According to GGA-PBEsol, cubic palladium nickel silicide PdNiSi (F-43m) (remark: without LO-TO splitting) has a highest Γ-point phonon frequency of 294 cm^-1.
According to r²SCAN, trigonal BeCdSeTe (P3m1) (remark: without LO-TO splitting) has a highest Γ-point phonon frequency of 462 cm^-1.
At the PET-OMAD-S (machine-learned potential) level, hexagonal lutetium gallium oxide LuGaO3 (P63/mmc) (under biaxial strain of +1% in the (0001) plane) (remark: without LO-TO splitting) shows a highest Γ-point phonon frequency of 634 cm^-1.
According to SevenNet-l3i5+D3(BJ) (machine-learned potential), rhombohedral sodium bismuth niobium oxide Na2BiNbO6 (R3) (remark: without LO-TO splitting) has a highest Γ-point phonon frequency of 777 cm^-1.
According to SevenNet-l3i5 (machine-learned potential), monoclinic GeSi3O8 (C2) (8 GPa) (remark: without LO-TO splitting) has a highest Γ-point phonon frequency of 1097 cm^-1.
At the MACE-MPA-0 (machine-learned potential) level, MgTiO3 (C2/c) (remark: without LO-TO splitting) shows a highest Γ-point phonon frequency of 851 cm^-1. When MgTiO3 (R-3) is measured, the highest zone-centre phonon is 714 cm⁻¹ (powder, 293 K, Raman spectroscopy).
According to MACE-MPA-0 (machine-learned potential), cubic Ga2Ge2O7 (Fd-3m) (remark: without LO-TO splitting) has a highest Γ-point phonon frequency of 814 cm^-1.
At the GGA-PBE level, orthorhombic Nb-Mo compound NbMo2 (Fmmm) (remark: without LO-TO splitting) shows a highest Γ-point phonon frequency of 231 cm^-1.
According to MACE-MPA-0 (machine-learned potential), cubic CaZrO3 (Pm-3m) (remark: without LO-TO splitting) has a highest Γ-point phonon frequency of 597 cm^-1.
At the PET-OMAD-S (machine-learned potential) level, monoclinic Zn2Cd3S3Se2 (Cm) (remark: without LO-TO splitting) shows a highest Γ-point phonon frequency of 311 cm^-1.
At the GGA-PBE level, LaYAl2O6 (Imm2) (remark: without LO-TO splitting) shows a highest Γ-point phonon frequency of 724 cm^-1.
At the PET-OMAD-S (machine-learned potential) level, a 2D form of vanadium sulfide VS2 (remark: without LO-TO splitting) shows a highest Γ-point phonon frequency of 442 cm^-1.
According to MACE-MPA-0 (machine-learned potential), wurtzite MgSe (P63mc) (remark: without LO-TO splitting) has a highest Γ-point phonon frequency of 262 cm^-1.
At the MACE-MPA-0 (machine-learned potential) level, monoclinic titanium niobium boride Ti3NbB4 (Pm) (remark: without LO-TO splitting) shows a highest Γ-point phonon frequency of 621 cm^-1.
At the SevenNet-l3i5 (machine-learned potential) level, tetragonal yttrium scandium aluminum oxide YScAl2O6 (I-42m) (remark: without LO-TO splitting) shows a highest Γ-point phonon frequency of 768 cm^-1.
According to GGA-PBEsol, cubic Li-Mg-Tl compound Li2MgTl (Fm-3m) (remark: without LO-TO splitting) has a highest Γ-point phonon frequency of 322 cm^-1.
At the GGA-PBEsol level, trigonal SbAlNP (P3m1) (remark: without LO-TO splitting) shows a highest Γ-point phonon frequency of 596 cm^-1.
According to PET-OMAD-S (machine-learned potential), tetragonal TeSe (P4/mmm) (-2.25% [110] uniaxial strain, lateral dimensions fixed) (remark: without LO-TO splitting) has a highest Γ-point phonon frequency of 155 cm^-1.
At the PBE+D3(BJ) level, rhombohedral ZnSiN2 (R3m) (remark: without LO-TO splitting) shows a highest Γ-point phonon frequency of 1007 cm^-1.
According to r²SCAN, HfRe2 (P63/mmc) (+0.75% biaxial strain in the (0001) plane) (remark: without LO-TO splitting) has a highest Γ-point phonon frequency of 243 cm^-1.
At the GGA-PBE level, Ge2SSe3 (C2) (+1.6% uniaxial strain along [001], other dimensions held) (remark: without LO-TO splitting) shows a highest Γ-point phonon frequency of 343 cm^-1.
According to MACE-MPA-0 (machine-learned potential), trigonal MgGeN2 (P3m1) (-1.5% [0001] uniaxial strain) (remark: without LO-TO splitting) has a highest Γ-point phonon frequency of 795 cm^-1.
At the PBEsol+D3 level, rhombohedral indium aluminum antimonide InAlSb2 (R3m) (+6.75% shear deformation between [1-100] and [0001]) (remark: without LO-TO splitting) shows a highest Γ-point phonon frequency of 316 cm^-1.
At the GGA-PBEsol level, tetragonal cesium sodium copper sulfide CsNa2CuS2 (P4mm) (remark: without LO-TO splitting) shows a highest Γ-point phonon frequency of 381 cm^-1.